Simulation summary

Task: estimate the PBEsol result for rock-salt SrS (Fm-3m).
Answer: volume 27 Å3/atom
Experimentally, it has a volume of 27.27 Å³/atom (diffraction).